First-principles data

| formula | symmetry | system | functional | remark | result | experiment |
|---|---|---|---|---|---|---|
| BaCuS$_{2}$ | P4/nmm, tetragonal | - | linear response in PBEsol | - | electron-phonon interaction constant λ 0.33 | - |
| LiSc3O4 | Pm-3m | - | r2SCAN | - | D$_{calc}$ 4.12 g/cc; formation energy ΔE$_{cp}$ relative to the most competing phases 17 meV atom⁻¹; atomization energy per atom 6.34 eV/atom; D(E$_{F}$) 0.20 per eV per atom | - |
| KLiHfSe$_{3}$ | Cmcm, orthorhombic | - | r2SCAN | without LO-TO splitting | top zone-centre optical mode 460 cm^-1 | - |
| tetragonal zircon bismuth orthovanadate | I4$_{1}$/amd, tetragonal | - | r²SCAN+D4 | - | lowest exciton binding energy including phonon screening 0.0630 eV; radius of the lowest-energy exciton including ionic screening 5.2 Å; relative reduction in the lowest exciton's binding energy due to phonon screening 80 %; phonon energy at which the cumulative ionic screening reaches 90% of its total 114 meV | - |
| Ti$_{3}$CO | R3m, rhombohedral | - | r2SCAN | - | D$_{calc}$ 4.96 g/cc; formation energy ΔE$_{cp}$ relative to the most competing phases 49 meV atom⁻¹; atomization energy per atom 6.49 eV/atom; D(E$_{F}$) 0.40 per eV per atom | - |
| SrCd(SeCN)4 | P-1 | - | r²SCAN, of the electrons alone, at long wavelengths | - | n 1.865; birefringence Δn 0.390 | - |
| CuTaN$_{2}$ (copper tantalum nitride) | P2$_{1}$/m, monoclinic | - | PBEsol | - | calculated band-gap energy 1.0 eV | CuTaN2 (R-3m): optical gap 1.5 eV (powder, diffuse reflectance) |
| Li$_{2}$HgGeSe$_{4}$ | Pmn2$_{1}$, orthorhombic | - | r2SCAN | - | cell volume per atom 25 Å3/atom | - |
| Na$_{2}$BaNiSi$_{3}$ | Cmcm, orthorhombic | - | r²SCAN+rVV10 | - | D$_{calc}$ 3.28 g/cc; formation energy ΔE$_{cp}$ relative to the most competing phases 95 meV atom⁻¹; atomization energy per atom 3.67 eV/atom; D(E$_{F}$) 0.28 per eV per atom | - |
| SbSeBr | Pnma | - | r²SCAN+D4 | - | D$_{calc}$ 5.29 g/cc; formation energy ΔE$_{cp}$ relative to the most competing phases -34 meV atom⁻¹ | density 5.57 g/cm³ (298 K, X-ray) |
| RbIBr2 | R-3m | - | rev-vdW-DF2 | - | net magnetic moment μ 0.0 μB/atom | - |
| SrLaPt$_{2}$Sb$_{2}$ | P$\bar{3}$m1, trigonal | - | r2SCAN | - | bulk resistivity at room temperature 27 uOhm cm | - |
| Cs2GeP2 | Ibam | - | r²SCAN+rVV10 | - | D$_{calc}$ 3.96 g/cc; formation energy ΔE$_{cp}$ relative to the most competing phases -29 meV atom⁻¹; atomization energy per atom 3.08 eV/atom | - |
| TiTeSe | F$\bar{4}$3m, cubic | - | r2SCAN | - | D$_{calc}$ 5.44 g/cc; atomization energy per atom 4.19 eV/atom; D(E$_{F}$) 0.142 per eV per atom | TiTeSe (CdI2 type, P-3m1): density 5.79 g/cm³ (X-ray diffraction) |
| Li$_{2}$SnAs$_{2}$ | I$\bar{4}$2d, tetragonal | - | r2SCAN | - | cell volume per atom 23 Å3/atom | - |
| L12 Pt3Zn | Pm-3m | - | r2SCAN | - | D$_{calc}$ 18.29 g/cc; formation energy ΔE$_{cp}$ relative to the most competing phases -11 meV atom⁻¹; atomization energy per atom 4.99 eV/atom; D(E$_{F}$) 0.91 per eV per atom | - |
| SbOF (antimony(III) oxyfluoride) | P2$_{1}$2$_{1}$2$_{1}$, orthorhombic | - | r²SCAN+rVV10 | - | pressure derivative of the average refractive index (dn/dP) 45.06 10⁻³ per GPa; highest photoelastic stress coefficient 21.9 per TPa; maximum acousto-optical figure of merit n⁶p²/(ρv³) for longitudinal sound waves 60.8 10⁻¹⁵ s³/kg; maximum Brillouin figure of merit n⁷p²/(ρv) 720.6 10⁻⁹ m² s/kg | - |
| TlBH$_{4}$ (thallium borohydride) | Cmcm, orthorhombic | - | r2SCAN | - | ΔH$_{f}$ -0.1 eV/atom | - |
| Na5H(OH)4 | C2 | - | GW (G₀W₀@r²SCAN) | - | calculated band-gap energy 7.2 eV | - |
| BaSrMgTeO$_{6}$ | F$\bar{4}$3m, cubic | - | r2SCAN | - | net magnetic moment μ 0.0 μB/atom | - |
| WO$_{3}$ (tungstic oxide) | Fd$\bar{3}$m, cubic | - | r2SCAN | - | high-frequency dielectric constant 5.34; frequency of the lowest-lying optical mode -174 cm^-1; top of the phonon spectrum at Γ with the LO–TO correction applied 986 cm^-1; greatest of the three principal refractive indices 2.31; largest principal Born effective charge of W 15.69 e | WO3 (P21/c): electronic permittivity 5 (300 K) |
| RbGeI3 | R3c | - | r²SCAN+rVV10 | - | D$_{calc}$ 4.38 g/cc; formation energy ΔE$_{cp}$ relative to the most competing phases 27 meV atom⁻¹; atomization energy per atom 2.71 eV/atom | - |
| BaIr$_{2}$Al$_{9}$ | P6/mmm, hexagonal | - | r2SCAN | - | bulk resistivity at room temperature 21 uOhm cm | - |
| tetragonal palladium monoxide | - | - | r2SCAN | - | photon-energy span of the hyperbolic band 0.00 eV; C* value in CIELAB colour space 4; L* 69; a* -3; b* (yellowness/blueness) -3; solar absorptance of a flat surface 63 % | - |
| LaMgPb | I4/mmm, tetragonal | - | r²SCAN+rVV10 | - | ΔH$_{f}$ -0.6 eV/atom | - |
| BaS$_{2}$O$_{7}$ (barium pyrosulfate) | C2, monoclinic | - | r2SCAN | - | high-frequency dielectric constant 2.58; min ω$_{opt}$(Γ) 19 cm^-1; top of the phonon spectrum at Γ with the LO–TO correction applied 1364 cm^-1 | - |
| Bi4ZrTi2O12 | Aea2 | - | r2SCAN | - | D$_{calc}$ 7.80 g/cc; formation energy ΔE$_{cp}$ relative to the most competing phases 33 meV atom⁻¹; atomization energy per atom 5.38 eV/atom | - |
| SnGeF$_{4}$ | C2, monoclinic | - | optB86b-vdW | - | cell volume per atom 17 Å3/atom | - |
| CsZrSCl$_{7}$ | P1, triclinic | - | the Bethe-Salpeter equation (on r²SCAN's bands) | - | BSE-calculated electron–hole binding energy of the lowest-lying spin-singlet exciton 2.130 eV; energy of the first bright exciton relative to the lowest singlet 1107 meV; total oscillator strength of the lowest bright exciton 0.15 per nm³; polarization-maximized oscillator strength of the lowest bright excitonic transition 0.5 per nm³; ΔE$_{ST}$ 722.1 meV | - |
| ThTe$_{2}$I$_{2}$ | C2/m, monoclinic | - | HSE06 | - | calculated smallest valence-to-conduction band separation at the same k-point 1.49 eV | - |
| LuCuSeS | P21/m | no spin | r²SCAN+D4 | - | ΔH$_{f}$ -1.4 eV/atom | - |
| AcHO | F-43m | - | r²SCAN+D4 | - | D$_{calc}$ 8.00 g/cc; formation energy ΔE$_{cp}$ relative to the most competing phases 10 meV atom⁻¹ | - |